Within PBE+D3(BJ), Pt4S3Se3Te2 (Pm) is found to have a lattice parameter a of 4.944 Å, a b of 3.764 Å, a length of lattice vector c of 13.01 Å, a density of 9.384 g cm⁻³, a mean nearest-neighbour distance of 2.482 Å and a β angle of the conventional unit cell of 90.44 deg. Within PBE, Zr₂Mo₂InTe₈ (#44) (ε_biax = +0.5% in the (001) plane) is found to have a lattice parameter a of 7.854 Å, a b of 8.391 Å, a length of lattice vector c of 11.52 Å, a density of 6.607 g cm⁻³, a mean nearest-neighbour distance of 2.767 Å and a shortest center-to-vertex distance in the Mo coordination polyhedron of 2.698 Å. BaAg2O2 (I41/amd) (-0.5% biaxial strain in the (110) plane) was studied in PBEsol, where its lattice parameter a equals 5.825 Å, its length of lattice vector c equals 10.71 Å, its density equals 7.035 g cm⁻³, its mean nearest-neighbour distance equals 2.156 Å, its shortest center-to-vertex distance in the Ag coordination polyhedron equals 2.051 Å and its longest Ag–neighbour distance in the first coordination sphere equals 2.051 Å. SnGe3Se4 (Pm) was studied in rev-vdW-DF2, where its lattice parameter a equals 4.417 Å, its b equals 3.963 Å, its length of lattice vector c equals 11.21 Å, its density equals 5.521 g cm⁻³, its mean nearest-neighbour distance equals 2.615 Å and its β angle of the conventional unit cell equals 90.41 deg. Within PBEsol, InGa2Sb3 (R3) is found to have a lattice parameter a of 7.627 Å, a length of lattice vector c of 21.80 Å, a density of 5.620 g cm⁻³ and a mean nearest-neighbour distance of 2.674 Å. Within PBE+D3(BJ), HfGe2TiO8 (Pmm2) (+2% uniaxial strain along [010]) is found to have a lattice parameter a of 3.050 Å, a b of 3.754 Å, a length of lattice vector c of 11.85 Å, a density of 6.114 g cm⁻³, a mean nearest-neighbour distance of 1.895 Å and a shortest center-to-vertex distance in the O coordination polyhedron of 1.807 Å. Nb4VC2N3 (P-6m2) was studied in PBEsol, where its lattice parameter a equals 2.937 Å, its length of lattice vector c equals 14.00 Å, its density equals 7.754 g cm⁻³ and its mean nearest-neighbour distance equals 2.180 Å. As measured, YCuO2 (P63/mmc) has a = 3.522, c = 11.42 Å (powder). 2H delafossite YCuO₂ was studied in PBE, where its lattice parameter a equals 3.552 Å, its length of lattice vector c equals 11.45 Å, its density equals 4.897 g cm⁻³, its mean nearest-neighbour distance equals 1.949 Å, its shortest center-to-vertex distance in the O coordination polyhedron equals 1.833 Å and its longest O–neighbour distance in the first coordination sphere equals 1.833 Å. GaBAs₂ (#115) (at a pressure of 4 GPa) was studied in PBE, where its lattice parameter a equals 3.639 Å, its length of lattice vector c equals 5.354 Å, its density equals 5.397 g cm⁻³, its mean nearest-neighbour distance equals 2.204 Å and its average distance from the As site to its 4 nearest neighbors equals 2.265 Å. Lu₂PdNiGe₂ (#59) was studied in PBE, where its lattice parameter a equals 4.275 Å, its b equals 13.59 Å and its length of lattice vector c equals 7.388 Å. Within PBEsol, FeTaO₂Se₂ (#10) (+0.75% uniaxial strain parallel to [001]) is found to have a lattice parameter a of 5.614 Å, a b of 3.066 Å, a length of lattice vector c of 5.674 Å, a density of 7.530 g cm⁻³, a mean nearest-neighbour distance of 2.168 Å and a shortest center-to-vertex distance in the Fe coordination polyhedron of 2.140 Å. ordered GeSe₀.₂₅Te₀.₇₅ (#12) (at a pressure of 2 GPa) was studied in r2SCAN, where its lattice parameter a equals 13.64 Å, its b equals 4.119 Å, its length of lattice vector c equals 7.121 Å, its density equals 6.342 g cm⁻³, its mean nearest-neighbour distance equals 2.872 Å and its shortest center-to-vertex distance in the Se coordination polyhedron equals 2.832 Å. Within PBE, La₂RuAlO₆ (#123) (at a pressure of 4 GPa) is found to have a lattice parameter a of 5.506 Å, a length of lattice vector c of 3.827 Å, a density of 7.182 g cm⁻³, a mean nearest-neighbour distance of 2.056 Å and an average distance from the Ru site to its 6 nearest neighbors of 1.986 Å. Within r2SCAN, HfZrTi₂Si₈ (#38) is found to have a lattice parameter a of 7.217 Å, a b of 3.599 Å, a length of lattice vector c of 14.17 Å, a density of 5.326 g cm⁻³, a mean nearest-neighbour distance of 2.525 Å and a shortest center-to-vertex distance in the Ti coordination polyhedron of 2.607 Å. Within PBEsol, Na₂ZnPbO₄ (#119) (at a pressure of 3 GPa) is found to have a lattice parameter a of 4.563 Å, a length of lattice vector c of 8.945 Å, a density of 6.822 g cm⁻³, a mean nearest-neighbour distance of 2.095 Å and an average distance from the Zn site to its 6 nearest neighbors of 2.190 Å. cubic spinel zinc indate was studied in PBE, where its lattice parameter a equals 9.054 Å, its density equals 6.426 g cm⁻³ and its mean nearest-neighbour distance equals 2.100 Å. BaCaTi₂O₆ (#123) (ε_biax = -2.4% in the (110) plane) was studied in PBE, where its lattice parameter a equals 3.935 Å, its length of lattice vector c equals 7.700 Å, its density equals 5.145 g cm⁻³, its mean nearest-neighbour distance equals 2.086 Å, its shortest center-to-vertex distance in the Ti coordination polyhedron equals 1.868 Å and its longest Ti–neighbour distance in the first coordination sphere equals 1.982 Å. Within PBE+D3(BJ), W₂Mo₂S₃Se₅ (#156) (ε_biax = -1.6% in the (0001) plane) is found to have a lattice parameter a of 3.179 Å, a length of lattice vector c of 25.14 Å, a density of 7.929 g cm⁻³, a mean nearest-neighbour distance of 2.460 Å, a shortest center-to-vertex distance in the W coordination polyhedron of 2.405 Å and a longest W–neighbour distance in the first coordination sphere of 2.527 Å. Experiment gives CrB4 (Pnnm) a = 4.747, b = 5.48, c = 2.868 Å (single crystal, single-crystal X-ray diffraction, on the paper's own axes) and a density of 4.25 g/cm³ (theoretical density). Within r2SCAN, CrB4 (Pnnm) is found to have a lattice parameter a of 4.711 Å, a b of 5.452 Å, a length of lattice vector c of 2.848 Å, a density of 4.324 g cm⁻³ and a mean nearest-neighbour distance of 1.788 Å. ordered W₀.₂₅Mo₀.₇₅S₂ (#44) (ε_biax = +1.6% in the (010) plane) was studied in PBE+D3(BJ), where its lattice parameter a equals 3.200 Å, its b equals 24.04 Å, its length of lattice vector c equals 5.543 Å, its density equals 5.671 g cm⁻³, its mean nearest-neighbour distance equals 2.411 Å and its shortest center-to-vertex distance in the S coordination polyhedron equals 2.408 Å. Ti4Ru5Ni (P4/mmm) was studied in PBEsol, where its lattice parameter a equals 3.053 Å, its length of lattice vector c equals 14.74 Å, its density equals 9.129 g cm⁻³, its mean nearest-neighbour distance equals 2.594 Å, its shortest center-to-vertex distance in the Ru coordination polyhedron equals 2.546 Å and its longest Ru–neighbour distance in the first coordination sphere equals 3.053 Å. Within PBE, AuCuSnBi (#156) (ε_biax = +1% in the (11-20) plane) is found to have a lattice parameter a of 4.465 Å, a length of lattice vector c of 5.427 Å, a density of 10.54 g cm⁻³, a mean nearest-neighbour distance of 2.748 Å, a shortest center-to-vertex distance in the Cu coordination polyhedron of 2.646 Å and a longest Cu–neighbour distance in the first coordination sphere of 2.861 Å. Within PBE, NbWO₄ (#65) (+2.25% uniaxial strain parallel to [001]) is found to have a lattice parameter a of 6.997 Å, a b of 7.057 Å, a length of lattice vector c of 2.861 Å, a density of 8.011 g cm⁻³, a mean nearest-neighbour distance of 2.010 Å and a shortest center-to-vertex distance in the W coordination polyhedron of 1.974 Å. ordered Hf₀.₇₅Ti₀.₂₅N (#25) (-2.25% uniaxial strain parallel to [001]) was studied in r2SCAN, where its lattice parameter a equals 3.113 Å, its b equals 5.371 Å, its length of lattice vector c equals 5.228 Å, its density equals 12.15 g cm⁻³, its mean nearest-neighbour distance equals 2.193 Å and its shortest center-to-vertex distance in the Ti coordination polyhedron equals 2.178 Å. Measurements on unstrained TaCo3 (Pm-3m) find a = 3.647 Å (295 K). Measurements on unstrained TaCo3 (α, Cu3Au type, Pm-3m) find a density of 12.25 g/cm³ (X-ray density, metastable phase, X-ray diffraction). Within PBEsol, L12 TaCo₃ (#221) (ε_biax = -3% in the (111) plane) is found to have a lattice parameter a of 3.537 Å, a density of 13.45 g cm⁻³, a mean nearest-neighbour distance of 2.461 Å, a shortest center-to-vertex distance in the Co coordination polyhedron of 2.461 Å, a longest Co–neighbour distance in the first coordination sphere of 2.541 Å and a perpendicular strain ε_⊥ along the (111) normal of 1.694 %. Li2F (P-3m1) (-1.6% uniaxial strain along [11-20]) was studied in PBEsol, where its lattice parameter a equals 2.852 Å, its length of lattice vector c equals 5.020 Å, its density equals 1.560 g cm⁻³, its mean nearest-neighbour distance equals 2.002 Å, its shortest center-to-vertex distance in the Li coordination polyhedron equals 2.002 Å and its longest Li–neighbour distance in the first coordination sphere equals 2.030 Å. In the lab, HgMn (Pm-3m) shows a = 3.318 Å (B2, powder, 297 K, 52.4 at.% Mn by analysis, X-ray diffraction). Within PBEsol, CsCl-type HgMn is found to have a lattice parameter a of 3.236 Å, a density of 12.53 g cm⁻³ and a mean nearest-neighbour distance of 2.802 Å. Cs2CuBiF6 (P4/mmm) was studied in PBEsol, where its lattice parameter a equals 4.461 Å, its length of lattice vector c equals 10.03 Å, its density equals 5.428 g cm⁻³ and its mean nearest-neighbour distance equals 2.374 Å. ordered Ge₀.₂₅Si₀.₇₅ (#31) (ε_biax = +0.75% in the (001) plane) was studied in PBEsol, where its lattice parameter a equals 3.911 Å, its b equals 7.825 Å, its length of lattice vector c equals 5.445 Å, its density equals 3.127 g cm⁻³, its mean nearest-neighbour distance equals 2.368 Å and its shortest center-to-vertex distance in the Ge coordination polyhedron equals 2.397 Å. Within PBEsol, TaVO₅ (#6) (at a pressure of 4.5 GPa) is found to have a lattice parameter a of 3.729 Å, a b of 3.589 Å, a length of lattice vector c of 6.235 Å, a density of 6.287 g cm⁻³, a mean nearest-neighbour distance of 1.815 Å and a shortest center-to-vertex distance in the O coordination polyhedron of 1.680 Å. Experiment gives Sr2MoO4 (K2NiF4 type, tetragonal, I4/mmm) at ambient pressure a = 3.917, c = 12.859 Å (powder X-ray diffraction). layered perovskite Sr₂MoO₄ (#139) (at a pressure of 2 GPa) was studied in PBEsol, where its lattice parameter a equals 3.864 Å, its length of lattice vector c equals 12.78 Å, its density equals 5.834 g cm⁻³, its mean nearest-neighbour distance equals 2.110 Å, its shortest center-to-vertex distance in the O coordination polyhedron equals 1.932 Å and its longest O–neighbour distance in the first coordination sphere equals 2.093 Å. Ti₂Nb₃N₅ (#166) (ε_biax = -1% in the (11-20) plane) was studied in PBE, where its lattice parameter a equals 3.045 Å, its length of lattice vector c equals 37.74 Å, its density equals 7.242 g cm⁻³, its mean nearest-neighbour distance equals 2.136 Å, its shortest center-to-vertex distance in the N coordination polyhedron equals 2.095 Å and its longest N–neighbour distance in the first coordination sphere equals 2.212 Å.